Computed values

Crystal & expt. & Theory & Volume [Å³/atom] \\
\hline
rutile-type osmium dioxide & volume = 10.75 Å³/atom (diffraction) & RPBE & 11 \\